Computed values

Task: estimate the PBE+D3(BJ) result for cubic SnBaO₃.
Answer: volume per atom 14.7 Å³/atom
Measurements on SnBaO3 (Pm-3m) find a volume of 13.87 Å³/atom (diffraction).

Task: estimate the MACE-MPA-0 (machine-learned potential) result for GeHf₂O₆ [C222].
Answer: volume per atom 22.2 Å³/atom

Task: estimate the DFT (PBEsol) result for La₂O₂Se [P3̄m1].
Answer: volume per atom 20.1 Å³/atom
In experiments on it, the volume is 20.44 Å³/atom (diffraction).

Q: What does DFT-LDA give for SnNi₃ [P6₃/mmc]?
A: The volume per atom is 12.1 Å³/atom.
In experiments on SnNi3 (P63/mmc), the volume is 12.89 Å³/atom (diffraction).

Task: estimate the DFT (PBEsol) result for VTaAlScO₈ [I4̄].
Answer: volume per atom 10.0 Å³/atom

Q: What does DFT (PBEsol) give for AlLu₃O₆ [Cm]?
A: The volume per atom is 13.2 Å³/atom.

Task: estimate the PET-MAD-S 1.6 (machine-learned potential) result for MoGeSi [Fdd2].
Answer: volume per atom 14.1 Å³/atom

Q: What does r2SCAN meta-GGA give for hcp In [P6₃/mmc]?
A: The volume per atom is 26.5 Å³/atom.
In the lab, In (I4/mmm) shows a volume of 26.14 Å³/atom (diffraction).